Computed values

Compound  Space group  Case  Method  Remark  Result  expt.
CrFeGe  P6_3/mmc  -  vdW-DF-cx  doubtful: it includes the strain energy of another functional's geometry  formation energy 0.13 eV per atom  -
Ga5InAs6  P3m1  -2% [0001] uniaxial strain  r2SCAN  -  lowest optical phonon at the zone centre (negative if imaginary) 34.83 cm⁻¹  -
ordered Ge0.25Si0.75O2  C2/m  -1% [001] uniaxial strain  PBEsol  -  hole mass (harmonic mean over directions) 1.262 m_e; energy relative to the unstrained cell 0.786 meV/atom; uniaxial stress, positive in tension -2.653 GPa  -
InN  F-43m  -2.4% biaxial strain in the (001) plane  GFN1-xTB (tight binding)  -  volume 17.0 Å³ per atom  unstrained InN (P63mc): volume = 15.39 Å³/atom (diffraction)